Calculated properties

According to r2SCAN, BaCa2Ti2H14 (space group I4/mmm) has a mean atomic volume of 9.7 Å^3/atom.

According to r2SCAN, ZrNiIr (space group Imma) has a mean atomic volume of 15.2 Å^3/atom.

At the r2SCAN level, La<sub>5</sub>Ir<sub>2</sub> intermetallic (space group C2/c, No. 15) shows a mean atomic volume of 30.6 Å^3/atom.

According to r2SCAN+D4, C<sub>13</sub>H<sub>9</sub>N<sub>5</sub>Cl<sub>2</sub> (space group P-1, No. 2) has a mean atomic volume of 11.0 Å^3/atom.

At the r2SCAN level, YCuSn intermetallic (space group P6<sub>3</sub>mc, No. 186) shows a mean atomic volume of 21.5 Å^3/atom.

At the r2SCAN+U level, 1T-Li<sub>2</sub>MnO<sub>2</sub> shows a mean atomic volume of 9.2 Å^3/atom. As measured, it has a volume of 9.38 Å³/atom (diffraction).

At the r2SCAN level, Ga<sub>2</sub>GeO<sub>5</sub> (space group Cmcm, No. 63) shows a mean atomic volume of 10.7 Å^3/atom.

At the r2SCAN level, the bismuth zirconium oxide BiZrO<sub>4</sub> (space group P-1, No. 2) shows a mean atomic volume of 13.3 Å^3/atom.

At the r2SCAN level, BaAl3Si (space group I4mm) shows a mean atomic volume of 22.5 Å^3/atom.

At the r2SCAN level, K2AgF4 (space group P21/c) shows a mean atomic volume of 17.3 Å^3/atom. Experiment gives K2AgF4 (Cmce) a volume of 17.95 Å³/atom (200 K, diffraction).

At the r2SCAN level, the calcium vanadium oxide Ca<sub>3</sub>VO<sub>6</sub> (space group R-3, No. 148) shows a mean atomic volume of 13.4 Å^3/atom.

According to r2SCAN, the nickel rhodium arsenide NiRhAs (space group P4/nmm, No. 129) has a mean atomic volume of 14.1 Å^3/atom. Experimentally, NiRhAs (P4/nmm) has a volume of 12.93 Å³/atom (diffraction).

According to HSE06, Bi2NiO6 (space group P42/mnm) has a mean atomic volume of 12.4 Å^3/atom.

According to r2SCAN, β-La<sub>2</sub>WO<sub>6</sub> has a mean atomic volume of 13.9 Å^3/atom. Measurements on La2WO6 (Pmn21) find a volume of 15.04 Å³/atom (298 K, diffraction).

At the r2SCAN level, monoclinic Ag2HgS3SeSn (space group Cm) shows a mean atomic volume of 25.5 Å^3/atom.

At the PBEsol level, yttrium platinum antimonide (space group F-43m, No. 216) shows a mean atomic volume of 23.2 Å^3/atom. When it is measured, the volume is 23.05 Å³/atom (diffraction).

At the r2SCAN level, the molybdenum nickel phosphide MoNiP<sub>8</sub> (space group P-31c, No. 163) shows a mean atomic volume of 14.8 Å^3/atom. In experiments on it, the volume is 14.63 Å³/atom (diffraction).

According to r2SCAN+rVV10, cubic antiperovskite Mg<sub>3</sub>PN has a mean atomic volume of 14.2 Å^3/atom.

At the r2SCAN+U level, tetragonal Ca<sub>3</sub>Mn<sub>2</sub>Ge<sub>3</sub>O<sub>12</sub> garnet shows a mean atomic volume of 11.7 Å^3/atom. Measurements on it find a volume of 11.68 Å³/atom (diffraction).

At the r2SCAN level, the indium niobium oxide InNbO<sub>3</sub> (space group R-3, No. 148) shows a mean atomic volume of 17.7 Å^3/atom.

At the r2SCAN+U level, Fe2TiO5 (space group C2/c) shows a mean atomic volume of 10.5 Å^3/atom. In experiments on it, the volume is 10.43 Å³/atom (diffraction).

At the r2SCAN level, chromium diboride (space group R-3m, No. 166) shows a mean atomic volume of 7.8 Å^3/atom. When CrB2 (P6/mmm) is measured, the volume is 7.82 Å³/atom (diffraction).

At the r2SCAN level, the niobium cobalt silicide Nb<sub>4</sub>CoSi (space group P4/mcc, No. 124) shows a mean atomic volume of 15.9 Å^3/atom.

According to r2SCAN, the lanthanum nickel arsenide LaNiAs<sub>2</sub> (space group P4/nmm, No. 129) has a mean atomic volume of 20.5 Å^3/atom.